Simulation summary

monoclinic AlB₂N₃ (C2/m), at a pressure of 1 GPa by rev-vdW-DF2 => computed direct band gap 2.994 eV
trigonal PbBi₂O₆ (lead bismuth oxide) (P3̄1m), at a pressure of 7.5 GPa by r2SCAN => computed direct band gap 1.010 eV
LiIn2GaI4 (P2/m) by MN15 => computed direct band gap 2.393 eV
monoclinic PbGe₂SeTe₂ (Cm) by optB86b-vdW => computed direct band gap 0.645 eV
Lu2Cu2SrPbS6 (Amm2), on the lattice of Lu2Cu2SrPbSe6 by HISS => computed direct band gap 3.038 eV
orthorhombic CuGaO₂ (copper(I) gallium oxide) (Pna2₁), (010) biaxial strain, ε = -2.4% by HSE06 (remark: doubtful) => computed direct band gap 1.147 eV [measured: CuGaO2 (Pna21): optical gap 1.47 eV (at an unstated temperature, by diffuse reflectance, on a powder)]
triclinic C₅₂H₆₂Si₂ (P1̄), at a pressure of 1.5 GPa by HSE06+D3(BJ) => computed direct band gap 0.824 eV
ZrS3 (P21/m), +2.25% shear strain between [001] and [010] by DD-RSH-CAM => computed direct band gap 2.220 eV [measured: unstrained ZrS3 (ZrSe3 type, P21/m): smallest direct gap 2.57 eV (single crystal, E perpendicular to b, optical absorption)]
monoclinic Si₂H₄O₂SSe (Pc), at a pressure of 1 GPa by DD-RSH-CAM => computed direct band gap 5.745 eV
In2AlPAs2 (P3m1), at 3 GPa by revPBE0 => computed direct band gap 2.112 eV
tetragonal GaAl₄N₂P₃ (I4̄m2), -0.5% uniaxial strain parallel to [001] by HSE06 => computed direct band gap 0.633 eV, E(ε) − E(0) 0.100 meV/atom, σ (uniaxial, tension positive) -0.442 GPa
monoclinic NaSnF₂Br (P2₁/m), in the NaSnF₂Cl lattice by HSE06 => computed direct band gap 4.182 eV, hole effective mass (harmonic mean over directions) 1.162 m₀
orthorhombic SiI₃At (Pmn2₁), at a pressure of 2 GPa by r2SCAN+D3(BJ) => computed direct band gap 1.928 eV
trigonal Rb₃Cs₃Cd₆AsP₅ (P31m), -2.25% axial strain along [11̄00] at fixed cross-section by HSE06 => computed direct band gap 0.841 eV, E(ε) − E(0) 5.000 meV/atom, σ (uniaxial, tension positive) -2.003 GPa
trigonal Zr₃S₂Se₂Te₂ (P3̄m1), (0001) biaxial strain, ε = +1% by HSEsol => computed direct band gap 0.788 eV
2H-YCuO₂, (0001) biaxial strain, ε = -3% by PBEsol => computed direct band gap 2.736 eV
tetragonal Cd₂B₂SiO₇ (P4̄2₁m) by HSE06 => computed direct band gap 5.045 eV
orthorhombic Mg₂STe (Pmc2₁) by r2SCAN => computed direct band gap 2.781 eV
trigonal La₃Y₂LuO₉ (lanthanum yttrium lutetium oxide) (P3m1), (101̄0) biaxial strain, ε = -1.5% by HSE12s => computed direct band gap 5.193 eV
rhombohedral Mg₂ZrPbO₆ (magnesium zirconium lead oxide) (R3), in the Mg₂ZrSnO₆ lattice by HSE06 => computed direct band gap 4.281 eV
monoclinic Al₂Se₃S₂ (Cm), +1% uniaxial strain parallel to [010] by PBEsol => computed direct band gap 2.123 eV
orthorhombic In₅AlAs₄Sb₂ (Pmm2) by M11 => computed direct band gap 4.349 eV
triclinic C₄H₅N₃Te (P1̄) by r2SCAN+D3(BJ) => computed direct band gap 2.970 eV
Cs2SnCl3Br (I4mm) by GW (G₀W₀@HSE06) => computed direct band gap 3.128 eV
trigonal Na₂ThAs₂ (sodium thorium arsenide) (P3̄m1) by HSE06 => computed direct band gap 2.087 eV, Voigt–Reuss–Hill shear modulus 29.78 GPa, polycrystalline Young's modulus (Hill) 73.43 GPa, single-crystal elastic constant C11 100.1 GPa, single-crystal elastic constant C12 29.54 GPa, single-crystal elastic constant C13 26.51 GPa
rhombohedral C₄Cl₃CoO₄Si (R3) by DD-RSH-CAM => computed direct band gap 7.702 eV
monoclinic CCl₃F₃Si (C2/m), at a pressure of 1.5 GPa by HSE06+D3 => computed direct band gap 7.810 eV
triclinic BiSb₃P₄S₄ (P1) by HSE06+D3(BJ) => computed direct band gap 1.560 eV
triclinic AlSeF (P1̄), in the AlTeF lattice by DD-RSH-CAM => computed direct band gap 4.740 eV
tetragonal CsK₂AsO₄ (I4̄2m), +1% axial strain along [110] at fixed cross-section by PBEsol => computed direct band gap 3.480 eV
trigonal CuAlW₂O₈ (copper aluminum tungsten oxide) (P3̄m1) by PBEsol => computed direct band gap 1.721 eV
titanite-type CaGe2O5 (C2/c) by MVS => computed direct band gap 3.841 eV